DFT results

According to r2SCAN+rVV10, C₃H₇N₂NaO₅ (P2₁2₁2₁) has a number of 2p electrons per carbon atom in filled states of 2.6, a carbon 2p band centre (filled states only, valence band top at zero) of -4.76 eV, a number of 2p electrons per oxygen atom in filled states of 4.6, an oxygen 2p band centre (filled states only, valence band top at zero) of -2.93 eV, a number of 2p electrons per nitrogen atom in filled states of 2.9 and a nitrogen 2p band centre (filled states only, valence band top at zero) of -7.34 eV.
At the r²SCAN level, CoRuSn₄ (I422) shows a d ln M/d ln V of 1.77 and a bulk modulus of 113 GPa.
According to r²SCAN, Mg₃Rh₂Ga₃ (Cmcm) has a N(E_F) of 0.44 per eV per atom.
At the HSE06 level, CdI2-type TiCl₂ (P3̄m1) shows a maximum absolute site-projected moment within Ti spheres of 1.54 Bohr magnetons.
According to HSE06, RbHg(OCN)₃ (Pnma) has a calculated band gap of 4.79 eV.
According to r²SCAN, Sr₂RhPt₃Ga₄ (P4̄m2) has a density of states at the Fermi energy including spin-orbit interaction of 0.38 per eV per atom.
At the r²SCAN level, RbC3O3 (C2/m) shows a volume of 14.0 A^3/atom. In experiments on it, the volume is 13.95 Å³/atom (223 K, diffraction).
At the HSE06 level, AgGaGeS₄ (I4̄) shows a calculated E_g (direct) of 3.24 eV and a calculated band gap including spin-orbit coupling of 3.05 eV. Measurements on AgGaGeS4 (Fdd2) find a band gap of 2.83 eV.
At the r2SCAN+U level, Li3W(PO4)2 (C2/m) shows a separation of the two highest valence bands in the VBM spin channel of 0.00 eV.
At the r²SCAN level, Ba₂PN₃ (P1̄) shows a conduction-band density-of-states effective mass of 1.1 m_0, a N_c at 300 K of 3e+19 per cm³, a ΔE to next CB of 0.01 eV, a hole effective mass m_p* of 2.2 m_0, a hole density-of-states effective mass of 3.8 m_0 and a 300 K effective density of valence-band states N_V of 1.8e+20 per cm³.
At the r2SCAN+rVV10 level, C₁₄H₁₁LiO₄ (P1̄) shows a V_zz(Li) of 0.026 ×10²¹ V/m², a η_Q(Li) of 0.83, a Li quadrupolar coupling magnitude of 0.025 MHz and a highest-frequency Li NQR line of 0.014 MHz.
According to r²SCAN, YMg₂Rh₄Sn (R3̄m) has a density of states at the Fermi energy including spin-orbit interaction of 0.25 per eV per atom.